Calculated properties

[GW (G0W0 from PBE)] InAlSb2 [R3m], at 8 GPa: calculated smallest direct gap = 1.711 eV
[DFT-PBEsol] Re2AuCuO8 [I-4], at the lattice parameters of NaAuRe2O8: calculated smallest direct gap = 0.587 eV
[DFT-HSE06] ordered W0.5Mo0.5O2 [P-6m2], +0.5% [1-100] uniaxial strain: calculated smallest direct gap = 2.037 eV
[HSE06@PBE] NbTaK2O6 [P4/mmm], -1% isotropic strain within the (001) plane: calculated smallest direct gap = 3.890 eV
[GW (G0W0 from PBE)] β-GaS, -2.25% isotropic strain within the (0001) plane: calculated smallest direct gap = 3.356 eV; vs experimental value: unstrained GaS (P63/mmc): smallest direct gap = 2.79 eV (powder, diffuse reflectance)
[PBE0@PBE] SnNa4O4 [P-1], -2% [001] uniaxial strain: calculated smallest direct gap = 4.402 eV
[rSCAN] GaCa4LiAs4 [Cm]: calculated smallest direct gap = 0.512 eV
[PBE0] NaCl, at the lattice parameters of NaBr: calculated smallest direct gap = 6.578 eV; vs experimental value: unstrained NaCl (NaCl type, Fm-3m): band gap = 8.5 eV
[B3LYP] HfTiSi2C4 [P3m1], -3% biaxial strain in the (0001) plane: calculated smallest direct gap = 2.239 eV
[DFT-HSE06] tetragonal ReCsO4 [I4_1/amd]: calculated smallest direct gap = 5.486 eV
[DFT-HSE06] TiSiO4 [Cmmm], -2% biaxial strain in the (001) plane: calculated smallest direct gap = 2.639 eV
[DFT-PBE] CdCaAsI [Pmm2]: calculated smallest direct gap = 1.445 eV